Q: What does HSE give for CrB-type YGe (Cmcm) (+2.4% shear strain between [010] and [100])?
A: The near-Fermi-level density of states (DOS, window half-width ≈ 0.2 eV) is 0.395 states/eV per atom, the ⟨v_F⟩ is 5.713 10⁵ m/s, the strain energy per atom is 2.121 meV per atom and the shear stress is 1.257 GPa.

Task: estimate the PET-MAD-S 1.6+D3(BJ) (machine-learned potential) result for Te2O3F2 (No. 2) (biaxially strained by +1% in the (001) plane).
Answer: mean atomic volume 14 Å3/atom

Q: What does GGA-PBEsol give for In2Ga3AlAs6 (No. 115)?
A: The calculated bandgap is 0.2 eV.

Q: What does GW (G0W0@HSE06) give for AgAlSe2 (No. 156) (-0.75% [1-100] uniaxial strain)?
A: The calculated bandgap is 2.2 eV.
In experiments on unstrained AgAlSe2 (chalcopyrite, I-42d), the band gap is 2.55 eV.

Q: What does LDA give for Hg2Mn3S2Te3 (No. 160) (remark: not the ground state)?
A: The magnetic moment per atom is 1.5 Bohr magnetons per atom.

Task: estimate the LDA result for AlGa2Ge (No. 123).
Answer: near-Fermi-level density of states (DOS, window half-width ≈ 0.2 eV) 0.386 states/eV per atom

Q: What does GGA-PBEsol give for CsRbCa2As2 (No. 99)?
A: The mean atomic volume is 35 Å3/atom.

Task: estimate the mBEEF result for Zr2CS MAX phase (+3% biaxial strain in (10-10), no Poisson relaxation).
Answer: near-Fermi-level density of states (DOS, window half-width ≈ 0.2 eV) 0.220 states/eV per atom

Q: What does HSE give for Li4AgCl5 (No. 160) (under uniaxial strain of +2% in the [1-100] direction, other dimensions fixed)?
A: The calculated bandgap is 4.2 eV.

Task: estimate the HSE result for ZrV5Au2 (No. 115).
Answer: mean atomic volume 15 Å3/atom

Task: estimate the rVV10 result for Hf4Se4TeS3 (No. 156).
Answer: highest Gamma-point phonon wavenumber of the calculated cell 287.2 cm⁻¹ and mixing energy relative to HfSeTe and HfSeS in the P3m1 structure 9.067 meV per atom

Task: estimate the GGA-PBEsol result for CaAlSi (No. 129).
Answer: ρλ perpendicular to the c-axis 11.47 10⁻¹⁶ Ω m², ρλ along the c-axis 19.43 10⁻¹⁶ Ω m², Poisson's ratio from the Hill-averaged bulk and shear moduli 0.229, longitudinal sound velocity v_l (polycrystalline) 6.434 km/s, S-wave velocity of the polycrystalline material 3.816 km/s and θ_D from elastic constants 459.7 K

Task: estimate the PET-OMAD-S (machine-learned potential) result for wolframite-type MgWO4 (biaxially strained by -0.8% in the (001) plane).
Answer: mean atomic volume 11 Å3/atom
In the lab, unstrained MgWO4 (P2/c) shows a volume of 11.00 Å³/atom (diffraction).

Task: estimate the PET-OMat-S (machine-learned potential) result for Zr2RuZn (P4/mmm).
Answer: incompressibility 130 GPa

Task: estimate the HSEsol result for MgScAu2 (No. 225).
Answer: calculated bandgap 0.0 eV

Task: estimate the LDA result for MgScCu2 (No. 194).
Answer: calculated bandgap 0.0 eV

Task: estimate the LDA result for ordered In0.25Al0.75N (No. 156).
Answer: calculated smallest direct gap 1.509 eV

Task: estimate the GGA-PBEsol result for AlGa3P2Sb2 (No. 5) (biaxially strained by -1% in the (100) plane).
Answer: lowest optical-branch frequency at the BZ center (negative for an imaginary mode) 67.17 cm⁻¹

Q: What does GGA-PBEsol give for Zn4AuCu (P4/mmm)?
A: The ρλ along the c-axis is 14.31 10⁻¹⁶ Ω m².

Task: estimate the MACE-MPA-0 (machine-learned potential) result for CuIn4P4Se (No. 160) (remark: without LO-TO splitting).
Answer: highest Γ-point phonon frequency 327 cm⁻¹

Q: What does revTPSS give for Sr2Cu3AgTe4 (No. 21)?
A: The orientationally averaged effective hole mass (harmonic average) is 0.473 m0.

Q: What does HSE give for ordered Na2Se0.25S0.75 (No. 221)?
A: The calculated bandgap is 3.4 eV.

Task: estimate the vdW-DF-cx result for antifluorite Mg2C (biaxially strained by +3% in the (001) plane) (remark: without LO-TO splitting).
Answer: highest Γ-point phonon frequency 366 cm⁻¹

Q: What does WC give for HfPb2GeO8 (No. 65)?
A: The calculated bandgap is 0.2 eV.

Task: estimate the mBJ result for Cs2SrS2O8 (No. 166) (remark: doubtful).
Answer: CBM effective mass 0.53 m0

Q: What does PET-OMat-S (machine-learned potential) give for HfPdZn2 (No. 216)?
A: The formation enthalpy is -0.4 eV atom⁻¹.

Q: What does r²SCAN give for Ti6C (P-31m)?
A: The calculated bandgap is 0.0 eV.

Task: estimate the HSE result for KSrI3 (No. 63) (at 4 GPa).
Answer: calculated smallest direct gap 4.752 eV

Q: What does PET-OMAD-S (machine-learned potential) give for Hg2Zn4S3Se3 (No. 156)?
A: The lowest optical-branch frequency at the BZ center (negative for an imaginary mode) is 21.48 cm⁻¹.

Q: What does HSE give for TlVF6 (No. 166) (using the TlTaF6 cell parameters)?
A: The calculated smallest direct gap is 4.295 eV.

Task: estimate the optB86b-vdW result for In5As4P (Imm2) (remark: doubtful: it includes the strain energy of another functional's geometry).
Answer: formation enthalpy -0.2 eV atom⁻¹

Task: estimate the HISS result for ordered Sn0.5Ge2.5N4 (No. 216) (biaxially strained by -0.8% in the (001) plane).
Answer: calculated bandgap 4.0 eV